First-principles data

## Ba3SnO (space group Imma)
optPBE-vdW results
E_f: -1.58 eV per atom

## CuAu-I-type PdMn, under uniaxial strain of +1% in the [001] direction
DFT (PBEsol) results
calculated E_g: 0.00 eV

## trigonal Mo2TaSi2C5 (space group P3m1)
HSE06 hybrid DFT results
elastic stiffness constant C44: 51.61 GPa
Poisson's ratio (Hill): 0.336
longitudinal wave velocity of the polycrystalline aggregate: 7.155 km s⁻¹
transverse sound velocity v_t of the polycrystalline aggregate: 3.552 km s⁻¹
elastic-constant Debye temperature T_D: 519.6 K

## tetragonal Sn3NiBa (space group I4mm)
PET-OMat-S (machine-learned potential) results
average volume per atom: 26.2 Å³ per atom

## trigonal GeSn6C (space group P3m1), -1.2% isotropic strain within the (0001) plane
HSE06 hybrid DFT results
N(E) within ~0.2 eV of E_F: 0.226 states/eV per atom
E_strain: 2.652 meV atom⁻¹
mean in-plane stress σ_∥ (positive = tensile): -1.326 GPa

## trigonal ordered In0.5Ga1.5NAs (space group P3m1)
DFT-LDA results
average volume per atom: 17.3 Å³ per atom

## Sn2GeSSe5 (space group P3m1)
HSE06+D3(BJ) results
average electron effective mass: 0.39 m_0

## Mg3ZnO4 (space group P4/nmm), -0.75% biaxial strain in the (001) plane
DFT (PBEsol) results
calculated direct band gap: 3.485 eV

## 1T-hafnium diselenide (space group P-3m1), +1.5% isotropic strain within the (0001) plane
rev-vdW-DF2 results
calculated direct band gap: 1.334 eV
measured: unstrained HfSe2 (1T, P-3m1): smallest direct gap 2.02 eV (reflectivity)

## rhombohedral ordered Ba0.2Sr0.8 (space group R-3m)
AM05 results
N(E) within ~0.2 eV of E_F: 0.963 states/eV per atom
orientationally averaged unscreened plasma frequency: 2.336 eV
intraband plasma frequency ω_p (E ∥ ab): 2.346 eV
c-axis Drude plasma frequency: 2.318 eV
orientation-averaged ρλ product: 32.56 10⁻¹⁶ Ω m²
in-plane ρ_0 × λ (⊥ c): 31.97 10⁻¹⁶ Ω m²

## monoclinic ordered AgScS1.5Se0.5 (space group C2), -2% isotropic strain within the (001) plane
r2SCAN meta-GGA results
lattice constant a: 12.81 Å
length of lattice vector b: 5.744 Å
cell length c: 5.982 Å
density: 4.036 g/cm³
average nearest-neighbor distance: 2.480 Å
shortest Se–X distance (X in the first shell): 2.561 Å

## rhombohedral Al2Co6Zr3Y (space group R3m)
DFT (PBEsol) results
E_f: -0.40 eV per atom

## tetragonal AlCu6Zr (space group P4/mmm)
rSCAN results
remark: doubtful: it includes the strain energy of another functional's geometry
E_f: -0.06 eV per atom

## Cu3Au-type Mn3Ge, -1% isotropic strain within the (001) plane
HSE06 hybrid DFT results
magnetic moment: 3.20 μB per atom
measured: unstrained Mn3Ge (D0_22, I4/mmm): saturation moment per atom 0.23 μB (298 K, composition Mn3.4Ge)

## tetragonal ordered ZnSe0.25S0.5Te0.25 (space group I-4), +1% isotropic strain within the (100) plane
DFT (PBEsol) results
E_strain: 1.099 meV atom⁻¹
mean in-plane stress σ_∥ (positive = tensile): 0.795 GPa

## trigonal BiHfLaO6 (space group P312)
HSE06 hybrid DFT results
E_f: -2.49 eV per atom

## tetragonal LaSi2NbO8 (space group I-4m2)
TM results
E_f: -2.89 eV per atom

## rhombohedral gallium(II) sulfide (space group R-3m), +2.25% shear deformation between [11-20] and [0001]
rSCAN results
calculated E_g: 2.11 eV
measured: GaS (3-layer polytype, R-3m): band gap 2.55 eV (film, room-temperature photoluminescence)

## tetragonal Sc3Cu3SiSe8 (space group P-4), -3.6% isotropic strain within the (001) plane
r2SCAN meta-GGA results
remark: without LO-TO splitting
top zone-centre optical mode: 402 cm-1

## WReS3Se (space group P3m1)
r²SCAN+D3(BJ) results
lowest optical-branch frequency at the BZ center (negative for an imaginary mode): 24.16 cm-1

## tetragonal Sc2PS (space group P4/mmm)
r2SCAN meta-GGA results
density: 3.473 g/cm³
average nearest-neighbor distance: 2.631 Å
mean bond length at the S site for 6-fold coordination: 2.634 Å
mean bond length at the P site for 6-fold coordination: 2.634 Å

## orthorhombic AuAgO2 (space group Pmmm)
PET-OMAD-S (machine-learned potential) results
average volume per atom: 14.8 Å³ per atom

## hexagonal CuLaSi (space group P-6m2), using the LaZnSi cell parameters
DFT (PBEsol) results
N(E) within ~0.2 eV of E_F: 0.845 states/eV per atom
average band velocity magnitude at E_F: 2.482 10⁵ m/s
largest local spin magnetic moment μ_spin: 0.000 μB
orientationally averaged unscreened plasma frequency: 2.975 eV
intraband plasma frequency ω_p (E ∥ ab): 3.366 eV
c-axis Drude plasma frequency: 1.972 eV

## tetragonal NiCoIr2Ge8 (space group I4/mmm)
r2SCAN meta-GGA results
average volume per atom: 16.1 Å³ per atom